formula & symmetry & case & method & remark & result & observed \\
\hline
(001) bcc elemental iron surface & - & 7.1-Å-thick slab & PBE & - & surface energy σ 2.54 J/m^2 & Fe (Im-3m): mean surface energy = 2.1 J/m² (generally measured just below the melting point) \\
In2 S1 Se1 & P63mc, no. 186 & two-dimensional structure, 1L & HSE06@PBE & - & computed minimum direct band gap 2.526 eV & - \\
Al1 As3 Ga1 In1 & P3m1, no. 156 & neutral Al_Ga defect, 24-atom supercell & PBEsol & - & computed widest band gap in the vicinity of the Fermi level 0.286 eV; computed HOMO-LUMO gap 0.286 eV & - \\
Au1 Co1 H4 O4 & P-1, no. 2 & two-dimensional structure, 1L & rVV10 & - & geometric thickness (center to center of the outermost atoms) 3.868 Å & - \\
(100) monoclinic gallium sesquioxide surface & - & 11.9-Å-thick slab & PBE0@PBE & - & E_vac − E_CBM 4.07 eV & electron affinity = 4 eV (single crystal, (100) face, photoemission spectroscopy) \\
Si2CGe & Cm & (010) surface, 6.9 Å film & PBE & - & IP 4.96 eV & - \\
MgIn2Se4 (magnesium indium selenide) & R-3m, no. 166 & two-dimensional structure, 1L & HSEsol & - & IP 5.96 eV & - \\
SnSiC2 & R3m & - & PBE & - & elastic stiffness c44 97.99 GPa & - \\
Al3 As4 In1 & P-43m, no. 215 & Sn_As defect, 1-in-16 replacement & PBE & - & lattice parameter along the a axis 5.872 Å; mean dopant–neighbour distance over the 4 closest atoms 2.664 Å; atomic volume change ΔΩ/Ω0 1.756 % & - \\
As1 Au2 O8 Sb1 & C2, no. 5 & - & MACE-MPA-0+D3(BJ) (machine-learned potential) & doubtful: it relaxed to a cell whose proportions differ from the given one's by over 8% & enthalpy of formation -0.83 eV/atom & - \\
HfSiSe & Pmmn & neutral Se interstitial, under -1% of biaxial strain in the (100) plane, 24-atom cell, from the pure elements & r2SCAN+rVV10 & doubtful: it includes the strain energy of another functional's geometry & formation enthalpy 6.26 eV & - \\
(110) fluorite-type Al2Cu surface & - & 10.2-Å-thick slab & PBE+D3 & doubtful: it includes the strain energy of another functional's geometry & surface energy σ 1.56 J/m^2 & - \\